Simulation summary

According to PBE0@PBE, Mg3SSe2 (space group P3m1) (-1% uniaxial strain along [11-20]) has a calculated electronic band gap of 4.17 eV.
According to r²SCAN, RbCuTiN2 (space group P-4m2) (under uniaxial strain of -3% in the [100] direction) has a lattice parameter c of 6.529 Å, a volumetric mass density of 4.529 g/cm^3, a nearest-neighbor distance averaged over all atoms of 2.180 Å, a d_min(Rb–first shell) of 2.905 Å, a longest Rb bond length in the first coordination shell of 3.630 Å and an average lateral strain of 0.804 %.
According to HSE03, a sheet of B2PN (+1.5% biaxial strain in its plane) has a calculated electronic band gap of 2.62 eV.
According to MACE-MPA-0 (machine-learned potential), delta′-niobium mononitride (space group P63/mmc) ((0001) biaxial strain, ε = +1.6%) has a min. optical phonon freq. at Γ (imag. as negative) of 184.3 cm-1.
According to GGA-PBEsol, tetragonal cesium superoxide ((001) biaxial strain, ε = -1.2%) has a lattice strain Δd/d0 of the (001) planes of 0.216 %.
At the GGA-PBE level, KAgBrI (space group R3m) shows a formation energy from the elements of -1.00 eV atom⁻¹.
At the GGA-PBE level, PdPt3SiGe3 (space group Pm) ((010) biaxial strain, ε = -0.8%) shows a DOS near EF (about ±0.2 eV) of 0.267 states/eV per atom, a strain energy per atom of 1.256 meV/atom and an average in-plane normal stress (+ tensile, − compressive) of -1.504 GPa.
In the lab, unstrained TiO2 (anatase, I41/amd) shows a refractive index of 2.55 (in air). In the lab, unstrained TiO2 (rutile, P42/mnm) shows an electronic permittivity of 7.37 (weighted mean over directions) and a size of the birefringence of 0.287 (mean value). According to GGA-PBEsol, titania (space group Fd-3m) ((001) biaxial strain, ε = +1.2%) has a min. optical phonon freq. at Γ (imag. as negative) of 43.13 cm-1, a mean electronic dielectric constant ε∞ of 3.233, a mean long-wavelength refractive index of 1.798 and a birefringence n∥ − n⊥ relative to the optic axis of -0.031.
At the AM05 level, GaScAl2O6 (space group R3) ((0001) biaxial strain, ε = -1.5%) shows a hole conductivity effective mass (directional harmonic mean) of 1.605 mₑ.
According to MACE-MPA-0 (machine-learned potential), In4C2Ge (space group R3m) (remark: doubtful: it includes the strain energy of another functional's geometry) has a formation energy from the elements of 0.82 eV atom⁻¹.
According to DFT-LDA, Nb2W2Mo (space group I4/mmm) has a DOS near EF (about ±0.2 eV) of 0.530 states/eV per atom.
According to GGA-PBE, LiBeBi (space group P4/nmm) (remark: without LO-TO splitting) has a highest Γ-point phonon frequency of 450 cm-1.
At the r²SCAN level, Co2RhNiP2 (space group P-62m) shows a magnetic moment of 0.26 μB/atom.
Experiment gives TiB (Pnma) a = 6.14, c = 4.57 Å (polycrystal, Debye-Scherrer X-ray powder diffraction, on the paper's own axes) and a density of 4.57 g/cm³. At the GGA-PBEsol level, FeB-type titanium monoboride shows a cell parameter a of 6.061 Å, a unit-cell edge length b of 3.034 Å, a lattice parameter c of 4.526 Å, a volumetric mass density of 4.684 g/cm^3, a nearest-neighbor distance averaged over all atoms of 2.070 Å and a d_min(B–first shell) of 1.805 Å.
At the rev-vdW-DF2 level, dizirconium silicide (space group R-3m) shows a DOS near EF (about ±0.2 eV) of 0.412 states/eV per atom, an average vF of 2.802 10⁵ m/s, an arithmetic mean of the Voigt and Reuss shear moduli of 34.89 GPa, a modulus of elasticity (Hill average) of 93.69 GPa, an elastic tensor component C11 of 122.8 GPa and an elastic tensor component C12 of 88.17 GPa.
At the MACE-MPA-0 (machine-learned potential) level, SrAgAs (space group P63/mmc) shows a min. optical phonon freq. at Γ (imag. as negative) of 57.90 cm-1.
At the GFN1-xTB (tight binding) level, anti-rutile dititanium nitride (under uniaxial strain of -3% in the [100] direction) (remark: without LO-TO splitting) shows a highest Γ-point phonon frequency of 332 cm-1.
At the rigid-ion Morse (force field) level, SrNiSi2O6 (space group C2/c) shows an arithmetic mean of the Voigt and Reuss shear moduli of 60.21 GPa, a modulus of elasticity (Hill average) of 153.2 GPa, a polycrystalline Poisson's ratio ν (Hill average) of 0.272, a longitudinal wave speed cL in a polycrystal of 6.750 km/s, a transverse elastic wave velocity in the polycrystal of 3.777 km/s and a θD from elastic constants of 550.7 K.
According to HSE03, SnWS2Se2 (space group P3m1) has a calculated electronic band gap of 0.00 eV.
At the r²SCAN level, a two-dimensional crystal of ordered GaSe0.5S0.5 shows a calculated electronic band gap of 2.76 eV.
At the GGA-PBEsol level, Al3FeCo2Ni2 (space group I4mm) (-0.8% uniaxial strain along [100]) shows a lattice parameter c of 11.22 Å, a volumetric mass density of 6.784 g/cm^3, a nearest-neighbor distance averaged over all atoms of 2.430 Å, a d_min(Co–first shell) of 2.406 Å, a longest Co bond length in the first coordination shell of 2.851 Å and an average lateral strain of 0.229 %.
As measured, ZnTe (F-43m) has a band gap of 2.2 eV (sphalerite). At the GW (G0W0@LDA) level, zinc-blende ZnTe shows a calculated min. direct gap of 1.953 eV.
According to PET-MAD-S 1.6 (machine-learned potential), PbSi5C6 (space group P3m1) has a formation energy from the elements of 0.12 eV atom⁻¹.
According to PBE+D3(BJ), W2Sn2S3Se5 (space group P3m1) (at a pressure of 8 GPa) has a volume strain εV of -11.04 %.
At the r2SCAN+SOC level, MgSn2ZnO4 (space group P4/nmm) shows an electron effective mass m* of 0.43 mₑ.
According to PBE+D3(BJ), AlB3N3P (space group P3m1) has an electron effective mass m* of 0.70 mₑ.
According to GGA-PBEsol, La3AlO6 (space group R32) has an electron effective mass m* of 0.56 mₑ.
According to vdW-DF-cx, CdI2-type platinum diselenide (under uniaxial strain of +1.2% in the [1-100] direction) has a DOS near EF (about ±0.2 eV) of 0.245 states/eV per atom.
According to GGA-PBEsol, IrMnSb (space group F-43m) (cell parameters taken from NiMnSb) has an elastic tensor component C12 of 241.6 GPa, an elastic tensor component C44 of 49.40 GPa, a highest spin magnetic moment among all atomic sites of 3.025 μ_B, a polycrystalline Poisson's ratio ν (Hill average) of 0.420, a longitudinal wave speed cL in a polycrystal of 5.134 km/s and a transverse elastic wave velocity in the polycrystal of 1.901 km/s.
At the GGA-PBEsol level, ilmenite-type manganese metastannate ((0001) biaxial strain, ε = -3%) shows a lattice strain Δd/d0 of the (0001) planes of 3.411 %.
At the PBEsol+D3 level, CaCdBr4 (space group C2/m) shows an arithmetic mean of the Voigt and Reuss shear moduli of 12.16 GPa and a modulus of elasticity (Hill average) of 31.81 GPa.
At the GGA-PBE level, a two-dimensional crystal of antimony(III) sulfide shows a nearest-neighbor distance averaged over all atoms of 2.728 Å, a vertical height h between the lowest and highest atoms of 6.521 Å, a cell parameter a of 3.924 Å and a mean distance between the S site and its first-shell neighbors of 2.795 Å.